First-principles data

| formula | space group | case | theory | remark | result | observed |
|---|---|---|---|---|---|---|
| In2BiAs | P-4m2 | - | SevenNet-0+D3(BJ) (machine-learned potential) | - | formation energy per atom 0.0 eV per atom | - |
| niobium tungsten molybdenum sulfide NbWMoS6 | P3m1 | -1.5% uniaxial strain along [11-20] | rev-vdW-DF2 | - | N(E) within ~0.2 eV of E_F 0.296 states/eV per atom | - |
| Mg2Cu intermetallic | Fm-3m | - | PET-OMat-S (machine-learned potential) | - | volume 20 Å^3/atom | Mg2Cu (Fddd): volume = 18.22 Å³/atom (diffraction) |
| C8H7SbTe2 | P21 | - | r2SCAN+D3(BJ) | - | length of lattice vector a 3.798 Å; unit-cell parameter b 11.24 Å; c 11.88 Å; mass per unit volume 3.173 g cm⁻³; nearest-neighbor distance averaged over all atoms 1.313 Å; conventional unit-cell parameter β 97.69 deg | - |
| sodium indium arsenide NaInAs | C2/m | - | DFT (r2SCAN) | - | volume 25 Å^3/atom | - |
| Ti6TeS | Pm | - | hybrid DFT (HSE06) | - | calculated E_gap 0.0 eV | - |
| CMn2 | C2/m | spins up-down-up-down | AM05 | - | total magnetic moment per atom 0.0 Bohr magnetons per atom | - |
| NbCoCu4 intermetallic | F-43m | +1.5% biaxial strain in the (001) plane | DFT-PBEsol | - | volume 12 Å^3/atom | - |
| lithium zinc titanium oxide Li2ZnTi3O8 | P213 | -0.8% biaxial strain in the (001) plane | PET-MAD-S 1.6 (machine-learned potential) | - | volume 10 Å^3/atom | - |
| Sr3Au2Fe2O5Se2 | I4/mmm | - | TASK | - | N(E) within ~0.4 eV of E_F 0.162 states/eV per atom; spin polarization P close to the Fermi level -70.91 %; max. atomic spin moment m_s 4.155 μ_B | - |
| TiTe3Se | Ama2 | - | DFT-PBEsol | - | bulk modulus B 37 GPa | - |
| cadmium indium vanadium arsenide Cd2InVAs4 | I-4 | - | DFT-PBEsol | - | elastic stiffness coefficient c33 69.87 GPa; elastic stiffness coefficient c44 12.33 GPa; ν_H 0.406; speed of sound (longitudinal, polycrystalline) 3.696 km s⁻¹; v_t (polycrystal) 1.469 km s⁻¹; Debye temperature derived from elastic moduli 167.7 K | - |
| RhMgIn3 intermetallic | Pm-3m | - | PET-OMat-S (machine-learned potential) | - | formation energy per atom 0.0 eV per atom | - |
| tin mercury sulfide SnHg3S4 | P-43m | +2% biaxial strain in the (001) plane, other dimensions held | DFT (LDA) | doubtful | directionally averaged hole effective mass (harmonic mean) 0.999 m₀ | - |
| barium zinc selenide Ba3ZnSe4 | R-3c | - | DFT (r2SCAN) | - | m_e* 0.86 m₀ | - |
| hexabromodisilane | R-3 | - | r2SCAN+D3(BJ) | - | calculated min. direct gap 4.698 eV | - |